Computed values

[PET-OMAD-S (machine-learned potential)] V2Ta Laves phase (Fd-3m, no. 227): volume = 14.6 Å³ per atom [measured: volume 15.29 Å³/atom (diffraction)]